Calculated properties

Experiment gives CuInO(PO4) (Pnma) a volume of 11.69 Å³/atom (diffraction).
Task: estimate the r2SCAN result for CuInO(PO4) (Pnma).
Answer: atomic volume 12 Å³/atom